Simulation summary

With r2SCAN meta-GGA, we obtain for the Nb-Au-Al compound NbAuAl (P6_3/mmc, #194) a lattice parameter along the a axis of 4.438 Å, a unit-cell edge length c of 5.876 Å, a ρ of 10.50 g/cm³, an average nearest-neighbor distance ⟨dNN⟩ of 2.688 Å and a shortest Au nearest-neighbor distance of 2.562 Å.

Calculations on magnesium metastannate (MgSnO3) (P2_1/m, #11) with rigid-ion Morse (force field) yield a mean atomic volume of 13.1 Å³/atom.

With TASK, we obtain for wolframite-type zinc molybdenum oxide (+1.5% uniaxial strain along [001]) a calculated lowest direct band-gap energy E_dir of 3.075 eV. In experiments on unstrained ZnMoO4 (wolframite, P2/c), the band gap is 3.22 eV.

With r2SCAN meta-GGA, we obtain for BaPd2P2 (I4/mmm) a ρ of 6.502 g/cm³, an average nearest-neighbor distance ⟨dNN⟩ of 2.625 Å, a lattice parameter along the a axis of 4.217 Å and an average distance from the Pd site to its 4 nearest neighbors of 2.413 Å.

With HISS, we obtain for SnGe9 (I-4m2) (remark: doubtful) a calculated lowest direct band-gap energy E_dir of 0.805 eV. Experiment gives Ge0.9Sn0.1 (alloy, Fd-3m) a smallest direct gap of 0.53 eV (film, 59 nm, 82 K, photovoltage spectroscopy).

Calculations on Ca4LaB3O10 (Cm) (at 10 GPa) with G0W0+BSE (remark: doubtful) yield an exciton binding energy (lowest direct state) of 1.013 eV, a lowest dipole-allowed exciton energy of 6.485 eV and a refractive index at λ = 589 nm from the Bethe–Salpeter equation of 1.784.

Calculations on the nickel aluminum silicide NiAl4Si (P4/mmm, #123) with PET-OMat-S (machine-learned potential) yield an elastic stiffness coefficient c44 of 43.88 GPa, a Poisson's ratio (Voigt–Reuss–Hill average) of 0.313, a longitudinal acoustic velocity (polycrystalline average) of 6.651 km s⁻¹, a polycrystalline transverse sound velocity of 3.471 km s⁻¹ and a θD from the mean sound velocity of 453.9 K.

Calculations on the zirconium platinum gallium phosphide Zr2Pt2GaP (I-42d, #122) with DFT (PBEsol) yield a θD from the mean sound velocity of 298.7 K.

Calculations on zinc-blende SiGe (F-43m) (+1.2% biaxial strain in the (110) plane) with r2SCAN meta-GGA yield a lowest ω_opt(Γ) (< 0 if imaginary) of 403.4 cm^-1, an average κL at 300 K of 120.0 W/(m K) and an isotopically pure lattice thermal conductivity κ_pure at 300 K, averaged over x, y and z of 181.7 W/(m K).

Calculations on the Hf-Zr compound HfZr4 (Immm, #71) (+2% biaxial strain in the (010) plane) with DFT (PBEsol) (remark: without LO-TO splitting) yield a maximum zone-center phonon frequency (no LO-TO splitting) of 167 cm^-1.

With HSEsol, we obtain for the Rh-Pt-Zn compound RhPt2Zn (Cmmm, #65) a bulk modulus of 261 GPa.

With r2SCAN meta-GGA, we obtain for the lanthanum lutetium aluminum oxide La2LuAlO6 (P2_1/c, #14) a formation energy per atom of -3.66 eV/atom.

Calculations on the cadmium mercury zinc selenide Cd2HgZnSe4 (Cm, #8) (+1.6% biaxial strain in the (001) plane) with Stillinger-Weber (force field) yield a lowest ω_opt(Γ) (< 0 if imaginary) of 61.73 cm^-1.

With r2SCAN meta-GGA, we obtain for the Pt-Cu-Al compound PtCuAl2 (P-6m2, #187) (remark: without LO-TO splitting) a maximum zone-center phonon frequency (no LO-TO splitting) of 346 cm^-1.

Calculations on zinc-blende MgSe (F-43m) (at 0.5 GPa) with PET-OMAD-S (machine-learned potential) yield a bulk modulus of 47 GPa. In the lab, MgSe (Fm-3m) shows a bulk modulus of 62.8 GPa (powder, energy-dispersive X-ray diffraction under pressure).

With HSE06 hybrid DFT, we obtain for NbPtCu4 (F-43m) (+1.6% biaxial strain in the (110) plane, other dimensions held) a N(E) within ~0.2 eV of EF of 0.430 states/eV per atom, a strain energy of 8.639 meV per atom and a direction-averaged in-plane stress σip (positive for tension) of 6.379 GPa.

With r2SCAN meta-GGA, we obtain for Rh2O3(II)-type indium sesquioxide (-1.5% biaxial strain in the (010) plane) a mean atomic volume of 12.1 Å³/atom. Experiment gives unstrained In2O3 (R-3c) a volume of 12.61 Å³/atom (diffraction).

Calculations on LaIBr2 (Cmc2_1, #36) (+1% uniaxial strain along [100]) with r²SCAN+D3(BJ) (remark: without LO-TO splitting) yield a maximum zone-center phonon frequency (no LO-TO splitting) of 164 cm^-1.

Calculations on Fe6ZnGe (P4/mmm) (+0.8% biaxial strain in the (001) plane) with SevenNet-0 (machine-learned potential) yield a strain energy of 0.605 meV per atom and a direction-averaged in-plane stress σip (positive for tension) of 0.962 GPa.

Calculations on the Mg-Y-Pd-Rh compound MgYPdRh (F-43m, #216) (on the lattice of MgYPdAu) with OFR2 (remark: doubtful: the average over energy may be far from the value at the Fermi level itself, and can even change the other way) yield a N(E) within ~0.2 eV of EF of 0.484 states/eV per atom.

Calculations on AgBrCl (P2_1/m, #11) with vdW-DF3-opt2 yield a N(E) within ~0.2 eV of EF of 0.690 states/eV per atom.

Calculations on Mg2Zn3CdSe4Te2 (P1, #1) with r2SCAN meta-GGA yield a mean atomic volume of 26.9 Å³/atom.

With BLYP, we obtain for K5AuO2Te (P4/mmm, #123) a lowest ω_opt(Γ) (< 0 if imaginary) of 56.31 cm^-1.

With AM05, we obtain for the Cu-In-Bi compound CuInBi (P6_3mc, #186) a calculated electronic band gap of 0.00 eV.

Calculations on the Mg-Li-Ni compound Mg2LiNi (P4/mmm, #123) with DFT-LDA yield a mean atomic volume of 14.9 Å³/atom.

Calculations on the calcium silver tin selenide CaAg2SnSe4 (I-4, #82) with PET-OMat-S (machine-learned potential) yield a formation energy per atom of -0.63 eV/atom.

Calculations on HfZrCTe (P-6m2, #187) with DFT (PBEsol) yield an intrinsic resistivity at 300 K of 14.4 micro-ohm cm.

Calculations on the barium indium aluminum oxide Ba2InAlO5 (Imma, #74) with AM05 (remark: doubtful) yield a hole effective mass (harmonic mean over directions) of 0.694 m0.

Calculations on Al4NP3 (Cm, #8) with r²SCAN+SOC yield a formation energy per atom of -0.78 eV/atom.

With HSE06 hybrid DFT, we obtain for the Ti-Co compound Ti5Co (Cmmm, #65) a lowest ω_opt(Γ) (< 0 if imaginary) of 68.88 cm^-1.

Calculations on the hafnium zirconium nitride Hf2ZrN (Cmmm, #65) (+1.2% uniaxial strain along [010]) with r2SCAN meta-GGA yield a maximum distance from N to its first-shell neighbors of 2.419 Å and an average strain perpendicular to the loading direction of -0.281 %.

With TM, we obtain for marcasite-type iron diselenide (Pnnm, #58) a mean atomic volume of 16.1 Å³/atom. In experiments on FeSe2 (Pnnm), the volume is 16.58 Å³/atom (diffraction).